Computed values

RaCaSe2 (R-3m), on the lattice of RaPbSe2; hybrid DFT (HSE06); computed minimum direct band gap 3.169 eV
TaB2F8 (C2/m); r2SCAN+rVV10; ΔEf -2.52 eV per atom
PtSe (R3m); hybrid DFT (HSE06) (remark: doubtful); density of states within about 0.2 eV of the Fermi energy 0.349 states/eV per atom
tetragonal Ti3Cu4 (No. 139), +1% [001] uniaxial strain, lateral dimensions fixed; HISS; density of states within about 0.2 eV of the Fermi energy 0.308 states/eV per atom; spin polarisation near the Fermi level 5.08 %; maximum local spin moment 0.709 μ_B; strain-induced change in total energy 0.877 meV atom⁻¹; longitudinal stress in uniaxial tension (+) or compression (−) 2.011 GPa; vs measured: unstrained Ti3Cu4 (I4/mmm): ordered moment 0.17 μB (single crystal, for Ti, 5 K, single-crystal neutron diffraction)
Ir2Ag5 (C2/m); r2SCAN+SOC; density of states within about 0.2 eV of the Fermi energy 0.698 states/eV per atom
FePb2 (P42/mnm); SevenNet-0 (machine-learned potential) (remark: not the ground state); ΔEf 0.40 eV per atom
orthorhombic ordered Cs0.5Rb0.5Mg0.75Cd0.25P (No. 42); DFT (r2SCAN); ΔEf -0.71 eV per atom
monoclinic BeZnCdTe3 (No. 9); hybrid DFT (HSE06); CBM effective mass 0.14 m0
wakefieldite (yttrium orthovanadate); DFT (r2SCAN); mean clamped-ion dielectric constant 3.963; direction-averaged n(0) 1.991; Δn (ne − no) 0.189; vs measured: refractive index 2.1 (tetragonal, single crystal, average index), size of the birefringence 0.23 (tetragonal, single crystal, at 589 nm)
hexagonal ZnMoN2 (No. 186); DFT (PBEsol); computed bandgap energy 0.00 eV
NbOClBr2 (C2), -2.4% uniaxial strain along [100], other dimensions held; r2SCAN+D3(BJ)-ATM; computed minimum direct band gap 2.348 eV
tetragonal Ti2PdNiZn2In2 (No. 115); HISS; bulk modulus B0 136 GPa
monoclinic In6SbAs5 (No. 8); hybrid DFT (HSE06) (remark: doubtful); computed bandgap energy 0.30 eV
trigonal RbCdAsF6 (No. 149); DFT (r2SCAN) (remark: doubtful); CBM effective mass 3.31 m0
hexagonal MgRh5 (No. 189); vdW-DF3-opt1; mean atomic volume 14.0 Å^3/atom
rhombohedral ordered Si2.5Ge1.5C (No. 160), under 2 GPa pressure; HSE12s; mean atomic volume 16.2 Å^3/atom
antiperovskite Mn3AgN (Pm-3m); MACE-MPA-0 (machine-learned potential) (remark: not the ground state); frequency of the lowest Γ-point optical mode (negative values denote imaginary frequencies) 147.2 cm-1
tetragonal ordered AlAs0.8Sb0.2 (No. 119); DFT (r2SCAN); bulk modulus B0 71 GPa
orthorhombic Cu2SiS3 (No. 44); DFT (LDA); ΔEf -0.57 eV per atom
Y2AgO2 (I4/mmm); MACE-MPA-0 (machine-learned potential); bulk modulus B0 73 GPa
orthorhombic SnPbSeTe (No. 26); r2SCAN+rVV10; computed minimum direct band gap 0.806 eV
trigonal Co2Ge2Si (No. 164); WC; mean atomic volume 13.0 Å^3/atom
Ag2Al2Se3Te (C2), -3% biaxial strain in the (001) plane; DFT (PBEsol); computed bandgap energy 1.14 eV
trigonal ordered Mg0.125Hg0.875S0.125Se0.875 (No. 156); GAM; ΔEf -0.14 eV per atom